| compound | symmetry | method | atomic volume [Å3/atom] | experiment |
|---|---|---|---|---|
| Ba₄O₅ | P4mm, No. 99 | PBEsol | 20.0 | - |
| chalcopyrite ZnSiAs₂ | I4̄2d, No. 122 | r²SCAN+D4 | 21.2 | - |
| Mn₂BaSb₂ | P3̄m1, No. 164 | r²SCAN+rVV10 | 29.8 | - |
| Ni₂La₄CaN₃ | Amm2, No. 38 | r²SCAN | 19.8 | - |
| La₃Pb₂Na₃Se₈ | C222, No. 21 | r²SCAN | 28.7 | - |
| CaH | P4/nmm, No. 129 | vdW-DF3-opt2 | 20.3 | - |
| Ba2PdTe4 | Immm | PBEsol | 35.7 | - |
| hexagonal NiTe | - | r²SCAN+rVV10 | 18.0 | volume = 18.45 Å³/atom (diffraction) |
| Na5Co2Al3O10 | C2/m | r²SCAN+rVV10 | 9.3 | - |
| InTlCl₂ | Pmmn, No. 59 | r²SCAN+rVV10 | 27.6 | - |
| Au₃Rb₃Sb₂ | R3̄m, No. 166 | r²SCAN | 33.6 | volume = 32.49 Å³/atom (diffraction) |
| Zr₃Po₃Cl₁₄ | P1, No. 1 | HSE06+D3 | 30.0 | - |
| ScYS₂ | I4₁/amd, No. 141 | PBEsol | 18.8 | - |
| Nb₂Hg₂O₇ | P4₁2₁2, No. 92 | r²SCAN | 13.1 | - |
| SnAuLi | P6₃/mmc, No. 194 | r²SCAN | 19.3 | volume = 19.01 Å³/atom (diffraction) |
| Ru₂ThSi₂ | I4/mmm, No. 139 | r²SCAN | 17.3 | - |
| AuRbBr₄ | P2₁/c, No. 14 | r²SCAN+rVV10 | 32.6 | volume = 33.87 Å³/atom (diffraction) |
| Pt₂Tc₂B | P3m1, No. 156 | r²SCANh | 13.0 | - |
| Ni₂CaSrP₂ | P6₃/mmc, No. 194 | r²SCAN | 18.8 | - |
| PaTlO₄ | P4̄m2, No. 115 | PBEsol | 13.2 | - |
| AlPBr₄Cl₄ | P4̄3m, No. 215 | r²SCAN+D4 | 35.2 | - |
| GaNiNb₄ | P4/mcc, No. 124 | r²SCAN | 16.4 | - |
| KBeCO₃F | P3, No. 143 | r²SCAN | 12.3 | - |
| ThRb₂F₆ | P6̄2m, No. 189 | r²SCAN | 17.3 | volume = 17.29 Å³/atom (diffraction) |
| HgAs₂ | I4₁22, No. 98 | r²SCAN | 26.0 | - |
| AlGaO₃ | R3c, No. 161 | r²SCAN | 9.0 | - |
| Cs3Tl3As2 | R-3m | r²SCAN+rVV10 | 36.8 | - |
| Cs2BiSe6 | R-3 | r²SCAN+rVV10 | 32.5 | - |
| La₃CaP₂Te₂ | R3̄m, No. 166 | r²SCAN | 30.4 | - |
| Al₇Hf | P4/mmm, No. 123 | r²SCAN+rVV10 | 16.4 | - |
| Li2CaSiTe4 | I-42m | r²SCAN | 29.1 | - |
| HBO₂ | Cc, No. 9 | r²SCAN | 6.9 | HBO2 (P21/c): volume = 8.88 Å³/atom (diffraction) |